DFT results

| Crystal | Space group | System | measured | Method | Result |
|---|---|---|---|---|---|
| Pt6Ge2Si | P-6 | -2.4% biaxial strain in the (11-20) plane | - | r2SCAN+SOC | density of states within about 0.2 eV of the Fermi level 0.191 states/eV per atom |
| Rb2KVF6 | Fm-3m | - | - | DFT (PBEsol) | density of states within about 0.2 eV of the Fermi level 0.755 states/eV per atom; spin polarisation near the Fermi level 100 %; largest spin moment on one atom 1.842 μB |
| Ta3W2C5 | Immm, no. 71 | +1% biaxial strain in the (001) plane | - | r2SCAN meta-GGA | density of states within about 0.2 eV of the Fermi level 0.397 states/eV per atom |
| HfCrN | Cmmm, no. 65 | - | - | DFT (PBE) | density of states within about 0.2 eV of the Fermi level 0.821 states/eV per atom; spin polarisation near the Fermi level 10.01 %; largest spin moment on one atom 0.786 μB |
| L12 MnPt3 | Pm-3m | - | ordered moment = 3.6 μB (for Mn, 77 K, neutron diffraction with magnetization) | vdW-DF-C09 | density of states within about 0.2 eV of the Fermi level 0.817 states/eV per atom; mean Fermi velocity 4.058 10⁵ m/s; spin polarisation near the Fermi level 27.77 %; largest spin moment on one atom 3.779 μB |
| ferrite (iron) | - | - | shear modulus = 83 GPa (298 K), Young's modulus = 210 GPa (welded), C11 = 241 GPa (α, 298 K) | DFT-LDA | density of states within about 0.2 eV of the Fermi level 1.044 states/eV per atom; mean Fermi velocity 4.201 10⁵ m/s; spin polarisation near the Fermi level 29.95 %; shear modulus (Hill average) 118.7 GPa; Young's modulus (Hill average) 308.2 GPa; elastic constant C11 362.7 GPa |
| InB2N2P | P3m1, no. 156 | - | - | rev-vdW-DF2 | density of states within about 0.2 eV of the Fermi level 0.131 states/eV per atom |
| Zr3Ag4Ge2 | P-62m, no. 189 | - | - | r2SCAN meta-GGA | density of states within about 0.2 eV of the Fermi level 0.417 states/eV per atom |